First-principles data

In experiments on C14H24Si2 (C2/m), a = 14.083, b = 10.649, c = 5.723 Å (single crystal, 173 K, single-crystal X-ray diffraction, on the paper's own axes). When C14H24Si2 (C2/m) is calculated with HSE06+D3 (remark: doubtful: two programs disagree under rVV10), the lattice constant c is 5.585 Å.

When tetragonal Ag3 Al2 In1 Se6 (I$\bar{4}$) (at 2 GPa) is calculated with PET-MAD-S 1.6 (machine-learned potential), the volume is 24.8 Å³ per atom.